DFT results

Within PW91, the (111) surface of L12 NbZn3 (Pm-3m) (9.1 Å film) is found to have a WF of 4.18 eV.
The (0 0 1) face of ordered W0.5Mo0.5Si2 (I4_1/amd) (15.6 Å thick film) was studied in r2SCAN meta-GGA (remark: doubtful: it includes the strain energy of another functional's geometry), where its specific surface energy equals 2.59 J/m2.
The (0 0 1) face of η-AuSn4 (Ccce) (9.8 Å thick film) was studied in DFT (PBE), where its average nearest-neighbor distance ⟨dNN⟩ equals 2.827 Å, its film thickness t from the outermost nuclear positions equals 8.848 Å and its minimum interatomic distance equals 2.769 Å.
Within r2SCAN meta-GGA, a neutral Pt-site vacancy (VPt) in PtHg2GaPb2 (R-3m) (24-site supercell) is found to have a mean density of states in a window of roughly ±0.4 eV centred on EF of 0.398 states/eV per atom.
Br substituting for Se (next to 3 W) in TaWS2Se2 (P3m1) (1 in 8) was studied in PET-OMat-S (machine-learned potential) (remark: doubtful: it includes the strain energy of another functional's geometry), where its energy of substitution equals 1.07 eV.
Within DFT (PBE), a neutral Ga-on-Al antisite defect (GaAl) in InGaAlSb3 (P3m1) (24-site supercell) is found to have a theoretical energy of the lowest unoccupied state relative to the highest occupied state of 0.000 eV.
rock-salt magnesium monosulfide was studied in GW (G₀W₀@PBE), where its theoretical Eg equals 4.16 eV.
Within r2SCAN meta-GGA, a thin film exposing the (0001) face of Ni (nickel) (thickness of about 10 Å, with substitution of the outermost Ni by Au) is found to have a net magnetic moment μ of 0.42 μB per atom.
Within HSE06@PBE, HfSiC2 (P3m1) is found to have a theoretical min. direct gap of 2.133 eV.
Within EAM (force field), NiFePdCo (P31m) is found to have a Voigt–Reuss–Hill shear modulus of 45.61 GPa, an E_Hill of 124.4 GPa, a highest Γ-point phonon frequency of the simulation cell of 272.4 cm^-1 and a formation energy referenced to the P-6m2 phases of NiFe2Co and NiPd2Co of -16.14 meV atom⁻¹.
Ga4AsN3 (P-43m) was studied in PBE+D3(BJ) (remark: doubtful: it includes the strain energy of another functional's geometry), where its formation energy referenced to the F-43m phases of GaN and GaAs equals 278.3 meV atom⁻¹.
Cs3RbBr2I2 (R-3m) was studied in DFT (PBEsol), where its volume equals 49.1 Å³/atom.
ScTaO4 (scandium orthotantalate) (Cmc2_1) was studied in DFT (PBE), where its theoretical Eg equals 3.44 eV.
Within DFT (PBE), Li9Al4 (P-1) is found to have a volume of 16.7 Å³/atom. As measured, Li9Al4 (C2/m) has a volume of 17.14 Å³/atom (diffraction).
Within rev-vdW-DF2, a two-dimensional crystal of PbSnO2 (P4mm) (1 ML) (remark: doubtful) is found to have a conduction band minimum below the vacuum level of 3.40 eV.
A neutral Li-on-Ge antisite defect (LiGe) in LiBGeO4 (I-4) (35-site supercell) was studied in DFT (PBE), where its theoretical max. energy gap near EF equals 3.623 eV and its theoretical energy of the lowest unoccupied state relative to the highest occupied state equals 0.071 eV.